formula, symmetry, case, method, remark, result, measured
Ta3SnS6, No. 193, -, GGA-PBE, doubtful, DOS near E_F (about ±0.4 eV) 0.249 states/eV per atom, -
TiPtS2Se2, No. 10, -, LDA+SOC, -, volume per atom 19.1 Å3/atom, -
ordered Sn0.5Ge0.5Se, No. 6, -, GGA-PBEsol, -, "ρ_calc 5.895 g/cm^3; average nearest-neighbor distance ⟨d_NN⟩ 2.723 angstrom; a-axis lattice constant 4.177 angstrom; unit cell dimension b 4.036 angstrom; cell length c 5.836 angstrom; ∠(a, c) of the conventional cell 90.48 deg", -
ScBN2, No. 156, -, GGA-PBEsol, -, hole effective mass (harmonic mean over directions) 0.704 m₀, -
ordered Cd0.5Mg0.5S0.5Se0.5, No. 156, -, PET-OMAD-S (machine-learned potential), -, volume per atom 25.3 Å3/atom, -
HfTiN, No. 31, "uniaxial strain ∥ [010]: +1.6%, transverse dimensions constant", LDA, -, DOS near E_F (about ±0.2 eV) 0.484 states/eV per atom, -
MgSiNi3, No. 221, -, revPBE, -, formation enthalpy 0.05 eV/atom, -
ordered Zn0.25Cd0.75S, No. 1, -, AM05, -, volume per atom 23.7 Å3/atom, -
TaWVP3, No. 8, -, vdW-DF-cx, -, formation enthalpy -0.76 eV/atom, -
2H-molybdenum ditelluride, No. 194, under 1.5 GPa pressure, LDA, -, volume per atom 23.6 Å3/atom, MoTe2 (P63/mmc) at ambient pressure: volume 24.96 Å³/atom (diffraction)
Sr3VMn2O9, No. 166, -, r²SCAN, -, magnetization M 0.47 μB/atom, -
KH2N, No. 82, -, MACE-MPA-0 (machine-learned potential), -, formation enthalpy -0.43 eV/atom, KH2N (P21/m): formation enthalpy -129 kJ/mol (298 K)
Ga3Al3N3As2P, P31m, "-3.6% biaxial strain in the (0001) plane, other dimensions held", GGA-PBEsol, -, DOS near E_F (about ±0.4 eV) 0.142 states/eV per atom; total energy per atom referenced to zero strain 33.20 meV/atom; average in-plane stress (tensile positive) -9.489 GPa, -
RbFe2Bi2, No. 139, ferromagnetic order, r²SCAN, doubtful: it includes the strain energy of another functional's geometry, formation enthalpy 0.09 eV/atom, -
Zn2SeTe, P3m1, at 4 GPa, PW91, without LO-TO splitting, highest optical phonon frequency at Γ 241 1/cm, -
ordered Ba0.5Sr0.5HfPt2Bi2, No. 160, -, GGA-PBEsol, doubtful, DOS near E_F (about ±0.4 eV) 0.279 states/eV per atom, -
AlBa2NbO6, P4/mmm, -, GGA-PBEsol, -, lowest zone-centre optic mode frequency (negative when imaginary) 60.77 1/cm, -
KTlCl2, P-3m1, -, PET-MAD-S 1.6 (machine-learned potential), -, volume per atom 32.3 Å3/atom, -
CoPt3Ge2Si2, No. 99, using the CoNi3Ge2Si2 cell parameters, GGA-PBEsol, -, DOS near E_F (about ±0.2 eV) 0.168 states/eV per atom, -
tungsten telluride, No. 160, -, rev-vdW-DF2, -, elastic tensor component C33 40.77 GPa; elastic tensor component C44 16.94 GPa, -
TaWMo2, P2/m, -2% biaxial strain in the (001) plane, EAM (force field), -, total energy per atom referenced to zero strain 18.52 meV/atom; average in-plane stress (tensile positive) -9.277 GPa, -
RhCo, P-6m2, -, GGA-PBE, -, magnetization M 1.25 μB/atom, -
ordered In0.75Ga0.25Se, No. 156, -0.5% strain applied along the [1-100] axis, PBE+D3(BJ), -, m_e* 0.07 m₀, -
ordered In0.2Ga0.8As0.2Sb0.8, No. 160, -, optB88-vdW, -, DOS near E_F (about ±0.2 eV) 0.050 states/eV per atom, -
Ga6AlN7, No. 12, -, GGA-PBE, -, calculated band gap 0.78 eV, -
BiSbSe3, -, "isolated sheet, both in-plane lattice constants changed by +1.2%", r²SCAN, -, total energy per atom referenced to zero strain 2.199 meV/atom; mean normal membrane stress (tension positive) 1.064 N/m, -
Ga7N4P3, No. 160, +2% strain applied along the [0001] axis, GGA-PBEsol, -, volume per atom 15.0 Å3/atom, -
SnGeSi2O8, Pm, -1.5% biaxial strain in the (001) plane, GGA-PBEsol, -, volume per atom 9.1 Å3/atom, -
iridium triantimonide, No. 204, -, r²SCAN, -, volume per atom 25.4 Å3/atom, volume 24.73 Å³/atom (diffraction)
Li2HfWO6, No. 146, -, PET-MAD-S 1.6 (machine-learned potential), -, volume per atom 10.6 Å3/atom, -
niobium phosphide, No. 194, -, GGA-PBEsol, -, DOS near E_F (about ±0.2 eV) 0.496 states/eV per atom; mean carrier speed at the Fermi energy 4.327 10⁵ m/s; Voigt–Reuss–Hill shear modulus 41.53 GPa; Hill Young's modulus E_H 113.9 GPa; relative energy vs. the I41md polymorph 520.1 meV/atom; Poisson's ratio (Voigt–Reuss–Hill average) 0.371, -
ordered Sn0.25Si0.75, No. 160, "uniaxial strain ∥ [0001]: +3%, transverse dimensions constant", RPBE, -, lowest zone-centre optic mode frequency (negative when imaginary) 87.04 1/cm, -